Calculated properties

## Al2GaInSe6 (No. 146)
SevenNet-0+D3(BJ) (machine-learned potential) results
shear modulus (VRH average): 19.34 GPa
E_VRH: 53.58 GPa
elastic stiffness constant C11: 116.7 GPa
elastic stiffness constant C12: 78.07 GPa
elastic stiffness constant C13: 52.97 GPa
elastic stiffness constant C33: 105.2 GPa

## C4Si3V (No. 156)
PET-OMAD-S (machine-learned potential) results
shear modulus (VRH average): 122.8 GPa
E_VRH: 308.7 GPa
elastic stiffness constant C11: 410.1 GPa
elastic stiffness constant C12: 115.8 GPa
elastic stiffness constant C13: 98.29 GPa
elastic stiffness constant C33: 456.1 GPa

## B2CoFe (No. 11)
SevenNet-l3i5 (machine-learned potential) results
shear modulus (VRH average): 92.83 GPa
E_VRH: 248.7 GPa
Poisson's ratio (Voigt–Reuss–Hill average): 0.340
polycrystalline P-wave velocity: 7.297 km s⁻¹
transverse acoustic velocity vT in polycrystalline form: 3.595 km s⁻¹
Debye temperature from elastic wave velocities: 603.8 K

## wurtzite InSb (No. 186)
revPBE results
remark: doubtful
shear modulus (VRH average): 17.57 GPa
E_VRH: 45.01 GPa
elastic stiffness constant C11: 58.83 GPa
elastic stiffness constant C12: 26.97 GPa
elastic stiffness constant C13: 16.06 GPa
elastic stiffness constant C33: 72.21 GPa
lab value: InSb (F-43m): shear modulus 23 GPa (isotropic average); InSb (zincblende, F-43m): Young's modulus 61.9 GPa (isotropic polycrystal average)

## CaGe4HfRu4 (No. 12)
MACE-MPA-0 (machine-learned potential) results
shear modulus (VRH average): 38.89 GPa
E_VRH: 105.6 GPa
Poisson's ratio (Voigt–Reuss–Hill average): 0.357
polycrystalline P-wave velocity: 4.512 km s⁻¹
transverse acoustic velocity vT in polycrystalline form: 2.127 km s⁻¹
Debye temperature from elastic wave velocities: 273.8 K

## N3Sc2Y (No. 164)
PET-OMat-S (machine-learned potential) results
shear modulus (VRH average): 133.8 GPa
E_VRH: 320.8 GPa
elastic stiffness constant C11: 355.8 GPa
elastic stiffness constant C12: 92.82 GPa
elastic stiffness constant C13: 80.77 GPa
elastic stiffness constant C33: 373.5 GPa

## C2N3Ti5 (No. 166)
MACE-MPA-0 (machine-learned potential) results
shear modulus (VRH average): 189.8 GPa
E_VRH: 461.5 GPa
elastic stiffness constant C11: 507.2 GPa
elastic stiffness constant C12: 130.4 GPa
elastic stiffness constant C13: 163.7 GPa
elastic stiffness constant C33: 505.0 GPa
lab value: TiC0.40N0.60 (rocksalt (B1), Fm-3m): shear modulus 200 GPa (ceramic, 300 K, surface Brillouin scattering), Young's modulus 473 GPa (ceramic, 296 K, surface Brillouin scattering)

## Al5AsP4 (No. 82)
GFN1-xTB (tight binding) results
shear modulus (VRH average): 36.47 GPa
E_VRH: 93.14 GPa
elastic stiffness constant C11: 109.9 GPa
elastic stiffness constant C12: 45.24 GPa
elastic stiffness constant C13: 53.64 GPa
elastic stiffness constant C33: 102.0 GPa